Simulation summary

According to DFT (PBEsol), IrMgPtTi (F-43m, no. 216) has a lowest optical phonon at the zone centre (negative if imaginary) of 107.8 cm⁻¹.
According to PBE0, BiSAt (P21/m) (+4.5% uniaxial strain along [100], other dimensions held) has a calculated band gap of 2.64 eV.
According to HISS, CrCu3Se4 (P-43m) has a volume of 23.0 Å³ per atom.
According to DFT (PBEsol), B3Ta (C2/m, no. 12) has an elastic Debye temperature of 712.1 K.
At the DFT (r2SCAN) level, Ga3AlAsSb3 (P3m1) (-3% uniaxial strain along [11-20]) shows a volume of 27.0 Å³ per atom.
According to hybrid DFT (HSE06), Ba3La (Pmm2, no. 25) has a lowest optical phonon at the zone centre (negative if imaginary) of 23.20 cm⁻¹.
According to rVV10, MoS3SnTe (P3m1, no. 156) (at 4 GPa) (remark: without LO-TO splitting) has a top optical phonon of 407 cm⁻¹.
According to LC-ωPBE, CdPb3Se4 (R-3m, no. 166) has a calculated band gap of 5.48 eV.
According to MACE-MPA-0+D3(BJ) (machine-learned potential), Cu2LaLuO2S2 (P4mm, no. 99) has an energy of formation of -2.18 eV per atom.
According to DD-RSH-CAM, I5KNa4 (Immm, no. 71) has a calculated band gap of 5.99 eV.
At the DFT (PBEsol) level, HgSc8ZnZr2 (I4/mmm, no. 139) (-2% uniaxial strain along [110]) shows a volume of 21.8 Å³ per atom.
At the PET-MAD-S 1.6 (machine-learned potential) level, AgAu3Ca4P4 (Imm2, no. 44) shows a bulk modulus of 69 GPa.
At the DFT (r2SCAN) level, zircon-type lutetium orthovanadate (at 6 GPa) shows a volume of 12.3 Å³ per atom. As measured, LuVO4 (I41/amd) at ambient pressure has a volume of 12.80 Å³/atom (298 K, diffraction).
At the DFT (PBEsol) level, GaPPd5 (P4/mmm, no. 123) shows a calculated band gap of 0.00 eV.
At the DFT (r2SCAN) level, B2GaP3 (P3m1, no. 156) (at 16 GPa) shows a lowest optical phonon at the zone centre (negative if imaginary) of 101.4 cm⁻¹.
According to BEEF-vdW, Au4Ti (I4/m, no. 87) has a volume of 17.8 Å³ per atom.